Task: estimate the LDA result for β-TaNO (P21/c).
Answer: calculated maximum gap around the Fermi energy 1.833 eV and calculated E_LUMO − E_HOMO 1.833 eV
Experimentally, it has a band gap of 2.4 eV (powder, diffuse reflectance).

Task: estimate the PBEsol result for a neutral N vacancy (site 10 of 16) in Si5Ge7N16 (P1) (28-atom cell).
Answer: calculated maximum gap around the Fermi energy 1.260 eV and calculated E_LUMO − E_HOMO 0.000 eV

Task: estimate the r²SCAN result for a neutral Al_P center in In2Al2PSb3 (Pm) (32-atom simulation cell).
Answer: calculated maximum gap around the Fermi energy 0.313 eV and calculated E_LUMO − E_HOMO 0.000 eV

Task: estimate the DD-RSH-CAM result for Cl substituting for N (site 2 of 2) in IrN2 (P21/c) (1 in 32).
Answer: calculated maximum gap around the Fermi energy 0.468 eV and calculated E_LUMO − E_HOMO 0.468 eV

Task: estimate the r²SCANh result for NiB2SiO6 (R-3).
Answer: calculated maximum gap around the Fermi energy 5.111 eV, calculated E_LUMO − E_HOMO 5.111 eV and largest local spin magnetic moment μ_spin 1.767 μ_B

Q: What does r²SCANh give for a neutral Br vacancy (site 1 of 3) in K2CuBr3 (Pnma) (48-atom cell)?
A: The calculated maximum gap around the Fermi energy is 1.414 eV, the calculated E_LUMO − E_HOMO is 1.266 eV, the total magnetic moment per cell is 1 μ_B and the largest local spin magnetic moment μ_spin is 0.169 μ_B.

Task: estimate the r²SCAN0 result for a Se_Cl center in Fr2SiCl6 (Fm-3m) (1 of 24 replaced) (remark: doubtful).
Answer: calculated maximum gap around the Fermi energy 2.610 eV

Q: What does LDA give for a neutral H_i center in Mg2CdO3 (Cc) (36-atom simulation cell)?
A: The calculated maximum gap around the Fermi energy is 1.566 eV and the calculated E_LUMO − E_HOMO is 0.000 eV.

Q: What does HSE06 give for Cu2ZnSiSe2Te2 (C2)?
A: The calculated maximum gap around the Fermi energy is 1.376 eV and the calculated E_LUMO − E_HOMO is 1.376 eV.

Task: estimate the PBEsol result for a neutral O_i center in CdTiTeO6 (P312) (27-atom simulation cell).
Answer: calculated maximum gap around the Fermi energy 1.688 eV and calculated E_LUMO − E_HOMO 1.688 eV

Task: estimate the PBEsol result for Bi substituting for S (site 1 of 3) in Li2B2S5 (Cmcm) (1 in 30) (remark: doubtful).
Answer: calculated maximum gap around the Fermi energy 1.112 eV

Q: What does evGW0@r²SCAN give for a Se_Sn center in CaSnO3 (R-3) (1 of 6 replaced)?
A: The calculated maximum gap around the Fermi energy is 4.135 eV and the calculated E_LUMO − E_HOMO is 4.135 eV.
In experiments on undoped CaSnO3 (R-3), the band gap is 4.4 eV (powder, optical absorption).